Simulation summary

We ran r²SCAN on Na₃Ca₃P₂Sb (space group P6̄2m) and found that its formation energy is -0.93 eV/atom.

We ran LDA on Zn₃Al₃SbAs₂Se₃ (space group Cm) and found that its formation energy is -0.53 eV/atom.

We ran rev-vdW-DF2 on MgTeO₄ (space group I4̄) (remark: doubtful: it includes the strain energy of another functional's geometry) and found that its formation energy is -1.50 eV/atom.

We ran r²SCAN on SiC (space group P-4m2) and found that its formation energy is 0.56 eV/atom. Experiment gives SiC (phase not stated) a formation enthalpy of -0.338 eV/atom (298 K).

We ran r²SCAN+rVV10 on ordered Mg₀.₅Zn₀.₅O (space group Pmmn) (remark: doubtful: it includes the strain energy of another functional's geometry) and found that its formation energy is -2.35 eV/atom.

We ran rev-vdW-DF2 on CuRh₂Al₄ (space group Cmmm) and found that its formation energy is -0.68 eV/atom.

We ran r²SCAN on Cd2SSe (space group P-4m2) and found that its formation energy is -0.79 eV/atom.

When P₂Se₅ (space group Fdd2) is calculated with BLYP (remark: doubtful: it includes the strain energy of another functional's geometry), the formation energy is 0.05 eV/atom.

We ran r²SCAN on CaRh₂B₂ (space group Fddd) and found that its formation energy is -0.70 eV/atom.

When Hf2TiGeC4 (space group P3m1) is calculated with AM05 (remark: doubtful: it includes the strain energy of another functional's geometry), the formation energy is 0.01 eV/atom.

We ran SOGGA11 on ScPt₂Si₂ (space group C2/m) and found that its formation energy is -1.01 eV/atom.

We ran LDA on PbMg2ZnSeTe3 (space group Amm2) (remark: doubtful: it includes the strain energy of another functional's geometry) and found that its formation energy is -0.57 eV/atom.

We ran MACE-MPA-0 (machine-learned potential) on In₂Au₂Ag (space group P3̄m1) and found that its formation energy is -0.17 eV/atom.

When Pd₂In (space group R3m) is calculated with PET-OMAD-S (machine-learned potential), the formation energy is -0.25 eV/atom. When Pd2In (Pnma) is measured, the formation enthalpy is -181.2 kJ/mol (powder, 320 K, liquid-tin solution calorimetry).

When anti-Ruddlesden-Popper Sr₄Sb₂O (space group I4/mmm) is calculated with GGA-PBEsol, the formation energy is -1.62 eV/atom.

When TaPtGa (space group F4̄3m) is calculated with SCAN, the formation energy is -0.89 eV/atom.

We ran MS1 on Nb₂TaRh (space group P4/mmm) and found that its formation energy is -0.24 eV/atom.

When YTlSTe (space group R3m) is calculated with rSCAN (remark: doubtful: it includes the strain energy of another functional's geometry), the formation energy is -1.46 eV/atom.

We ran GGA-PBEsol on MgScIrCu (space group F4̄3m) and found that its formation energy is -0.46 eV/atom.

We ran GGA-PBEsol on ordered Ga₂.₅Al₀.₅NSb₂ (space group P3m1) and found that its formation energy is 0.17 eV/atom.

When ScNb₂B₄ (space group Immm) is calculated with LDA, the formation energy is -0.88 eV/atom.

We ran LDA on TaNiGe (space group P6̄m2) and found that its formation energy is -0.39 eV/atom.

We ran HSE on ordered LiSrP₀.₅As₀.₅ (space group P6̄m2) (remark: doubtful: it includes the strain energy of another functional's geometry) and found that its formation energy is -1.12 eV/atom.

When ordered Mg₀.₅Hg₀.₅Te₀.₅Se₀.₅ (space group Cm) is calculated with PET-MAD-S 1.6 (machine-learned potential), the formation energy is -0.76 eV/atom.